First-principles data

We ran PBE on an isolated sheet of ordered In0.5Ga0.5S0.5Se0.5 and found that its m_e* is 0.20 m0.
We ran PBEsol on TiSi3O8 [R-3m] (-1.5% biaxial strain in the (11-20) plane) (remark: doubtful) and found that its m_e* is 3.66 m0.
When cubic barium metatitanate is calculated with PBEsol, the m_e* is 0.56 m0. When BaTiO3 (phase not stated) is measured, the electron mass is 10 m_e (smallest effective mass, slightly oxygen-deficient).
We ran PBE+D3 on cubic CsPbBr3 [Pm-3m] (at 0.5 GPa) and found that its m_e* is 0.19 m0.
When Mg2TiGeO6 [R3] is calculated with r2SCAN, the m_e* is 1.58 m0.
We ran GFN1-xTB (tight binding) on molybdenum sulfoselenide [#12] (-2% equibiaxial strain in (100)) (remark: doubtful: it relaxed to a cell whose proportions differ from the given one's by over 8%) and found that its m_e* is 1.04 m0.
We ran PBEsol on Mg2SnSiN4 [I-4] (+3% biaxial strain in the (100) plane) and found that its m_e* is 0.24 m0.
When Sn2ScKO6 [#123] is calculated with PBE, the m_e* is 0.21 m0.
We ran SCAN on TiSn2GeS4Se4 [#5] (at the lattice parameters of Sn2SiGeS4Se4) and found that its m_e* is 0.90 m0.
We ran r2SCAN on ScAlN2 [Cm] (+3% uniaxial strain along [001], other dimensions held) and found that its m_e* is 1.35 m0.
We ran rSCAN on cubic perovskite strontium titanium trioxide and found that its m_e* is 0.60 m0. In experiments on it, the electron mass is 1.8 mₑ (roughly, a density-of-states mass, at light doping, below 9 K, from the electronic specific heat, on Nb-doped single crystals).
We ran PBEsol on ordered AlIn0.5Ga0.5O3 [#187] and found that its m_e* is 0.25 m0.